First-principles data

formula & symmetry & case & theory & remark & result & experimental value \\
\hline
FeVS2Se2 & P-6m2 & on the lattice of FeTaS2Se2 & rVV10 & - & DOS within ~0.2 eV of EF 0.612 states/eV per atom; spin polarisation in the vicinity of the Fermi level -50.69 %; maximum local spin moment 1.580 μ_B & - \\
NaLaPb2O6 & Amm2 & - & PBE & doubtful & DOS within ~0.2 eV of EF 0.070 states/eV per atom & - \\
zirconium titanium silicide (ZrTiSi2) & No. 59 & keeping the ZrTiGe2 lattice & optB88-vdW & - & DOS within ~0.2 eV of EF 0.483 states/eV per atom & - \\
Y-Ta-Ag-Ga compound YTaAg3Ga3 & No. 115 & +1.5% biaxial strain in (110), no Poisson relaxation & PBE & doubtful & DOS within ~0.2 eV of EF 0.512 states/eV per atom & - \\
copper bismuth oxide (CuBiO2) & No. 166 & - & SCAN & doubtful & DOS within ~0.2 eV of EF 0.104 states/eV per atom & - \\
Al2 C1 N1 Ti4 & No. 164 & - & PBE & - & DOS within ~0.2 eV of EF 0.447 states/eV per atom & - \\
Cu3Au-type PtNi3 & - & - & PBE & doubtful & DOS within ~0.2 eV of EF 1.622 states/eV per atom; average Fermi velocity 2.324 10⁵ m/s & - \\
Ag-Cu-Al compound Ag2Cu2Al & No. 71 & - & LDA & - & DOS within ~0.2 eV of EF 0.274 states/eV per atom & - \\
scandium titanium carbide (ScTi3C4) & No. 65 & +3% biaxial strain in (010), no Poisson relaxation & LDA & - & DOS within ~0.2 eV of EF 0.287 states/eV per atom & - \\
Co-Cu compound CoCu & No. 187 & biaxial ε∥ = -1.6%, (11-20) plane & LDA & - & DOS within ~0.2 eV of EF 1.194 states/eV per atom; average Fermi velocity 2.763 10⁵ m/s; spin polarisation in the vicinity of the Fermi level -65.57 %; maximum local spin moment 1.414 μ_B & - \\
Al3GaN2As2 & Fmm2 & +4.5% shear strain between [001] and [010] & vdW-DF-C09 & - & DOS within ~0.2 eV of EF 0.159 states/eV per atom & - \\
tungsten tantalum oxide (WTaO4) & No. 187 & - & PBE+D3(BJ) & - & DOS within ~0.2 eV of EF 0.494 states/eV per atom & - \\
Mn-Fe-Co-Ni compound MnFeCo3Ni3 & No. 115 & biaxial ε∥ = +2%, (001) plane & PBEsol & - & DOS within ~0.2 eV of EF 1.120 states/eV per atom; spin polarisation in the vicinity of the Fermi level -20.14 %; maximum local spin moment 2.847 μ_B & - \\
CsCl-type ZrOs & - & - & PBE & - & DOS within ~0.2 eV of EF 0.237 states/eV per atom & - \\
L10 NiFe & P4/mmm & - & revPBE & - & DOS within ~0.2 eV of EF 0.626 states/eV per atom; average Fermi velocity 4.607 10⁵ m/s; spin polarisation in the vicinity of the Fermi level -45.61 %; maximum local spin moment 2.662 μ_B & NiFe (alloy, Fm-3m): ordered moment = 2.6 μB (for Fe, neutron diffuse scattering) \\
In2AlBi3 & P3m1 & on the lattice of In2AlSb3 & PBEsol & - & DOS within ~0.2 eV of EF 0.046 states/eV per atom; Voigt–Reuss–Hill shear modulus 16.15 GPa; VRH-averaged elastic modulus E 44.27 GPa; C11 82.15 GPa; C12 46.72 GPa; C13 41.86 GPa & - \\